r2SCAN, from the optical spectrum predicts that Sr<sub>2</sub>VWO<sub>6</sub> (strontium vanadium tungsten oxide) in P4/mmm, #123 has a Drude plasma energy ħω_p of 2.83 eV.
PBEsol, from the optical spectrum predicts that ZrN in P-3m1 (wavelength: 633, thickness: 10) has a Drude plasma energy ħω_p of 4.47 eV. In the lab, ZrN (Fm-3m) shows a plasma energy of 8.08 eV (film, Drude-Lorentz fit to a published dielectric function).
r2SCAN, from the optical spectrum gives Au2Be3 in Cmcm (wavelength: 633, thickness: 10) a Drude plasma energy ħω_p of 7.30 eV.
r2SCAN, from the optical spectrum predicts that La<sub>2</sub>Bi<sub>2</sub>O<sub>7</sub> (lanthanum bismuth oxide) in Fd-3m, #227 has a Drude plasma energy ħω_p of 1.65 eV.
r2SCAN, from the optical spectrum predicts that SrAl<sub>5</sub>Si (strontium aluminum silicide) in P4/mmm, #123 has a Drude plasma energy ħω_p of 6.39 eV.
r2SCAN, from the optical spectrum predicts that CaGeSi in P-6m2, #187 has a Drude plasma energy ħω_p of 6.10 eV.
r2SCAN, from the optical spectrum predicts that SrCaVMoO<sub>6</sub> in P2<sub>1</sub>, #4 (wavelength: 633, thickness: 10) has a Drude plasma energy ħω_p of 2.21 eV.
r2SCAN, from the optical spectrum predicts that Ca<sub>2</sub>TiTa<sub>2</sub>N<sub>5</sub> (calcium titanium tantalum nitride) in R3m, #160 has a Drude plasma energy ħω_p of 4.08 eV.